Co$_3$Ni$_5$ intermetallic (P4/mmm) was studied in PBEsol, where its net magnetic moment μ equals 1.0 μB/atom.

MnPd$_5$ intermetallic (Amm2) (+0.75% uniaxial strain along [100]) was studied in HSE06 (remark: doubtful: the result may have an error that comes from the set-up or the analysis), where its largest atomic spin magnetic moment equals 4.480 μB.

Within optB86b-vdW, RuZrNbN2 (R3m) is found to have a N(E) within ~0.2 eV of E$_F$ of 0.565 states/eV per atom.

Within SG4, Sr2SH2 (P-3m1) is found to have a m$_h$* (harmonic average over directions) of 0.524 m0, a G$_{Hill}$ of 28.13 GPa, a Hill-averaged Young's modulus of 69.50 GPa, an elastic stiffness constant C$_{11}$ of 77.80 GPa and an elastic stiffness constant C$_{12}$ of 22.83 GPa.

Within PBEsol, tetrataenite (NiFe) (+2.25% uniaxial strain along [110]) is found to have a cell length a of 2.481 Å, a lattice constant c of 3.520 Å, a volumetric mass density of 8.784 g/cm3, an average nearest-neighbor distance of 2.463 Å, a minimum first-shell coordination distance d$_{min}$ of Fe of 2.463 Å and a longest center-to-vertex distance in the Fe coordination polyhedron of 2.506 Å. In experiments on unstrained NiFe (P4/mmm), a = 2.533, c = 3.582 Å (diffraction). In experiments on unstrained NiFe (tetrataenite, P4/mmm), the density is 8.28 g/cm³.

Within PET-OMat-S (machine-learned potential), Ti$_4$CoNi$_3$Si$_4$ (titanium cobalt nickel silicide) (Pm) (-4.5% uniaxial strain along [010], other dimensions held) is found to have a strain energy of 20.72 meV atom⁻¹ and a uniaxial normal stress (compression negative) of -11.61 GPa.

SnGe5N8 (F-43m) was studied in PET-OMAD-S (machine-learned potential), where its lowest q = 0 optical phonon frequency ν$_{opt}$ (minus sign if imaginary) equals 149.4 cm⁻¹.

Within PET-OMat-S (machine-learned potential), SmCoGe (P4/nmm) is found to have a B$_0$ of 70 GPa.

Al$_6$N$_5$As (R3) was studied in AM05, where its m$_h$* (harmonic average over directions) equals 0.783 m0.

BaBi$_2$Al$_2$O$_7$ (barium bismuth aluminum oxide) (R32) (-1% uniaxial strain along [0001]) was studied in M06-2X, where its calculated band gap equals 7.4 eV.

Within PBEsol, BaAgAl$_6$ intermetallic (P4/mmm) is found to have an average volume per atom of 21 Å³/atom.

Within LDA, Fe5Pt2 (C2/m) is found to have a N(E) within ~0.2 eV of E$_F$ of 0.893 states/eV per atom, a spin polarization around the Fermi energy of -29.65 % and a largest atomic spin magnetic moment of 2.720 μB.

Within PBEsol, Fe$_3$Al$_2$Sn intermetallic (P$\bar{3}$m1) is found to have a B$_0$ of 188 GPa.

Pb$_2$CdBeTe$_4$ (lead cadmium beryllium telluride) (P3m1) was studied in PBEsol, where its ΔH$_f$ equals -0.2 eV atom⁻¹.

ordered Cs$_{0.5}$K$_{0.5}$HBr$_2$ (I422) was studied in OFR2 (remark: doubtful), where its m$_h$* (harmonic average over directions) equals 1.092 m0.

Within RPA@r²SCAN, MgCoNi2B (P4/mmm) is found to have a ΔH$_f$ of -0.2 eV atom⁻¹.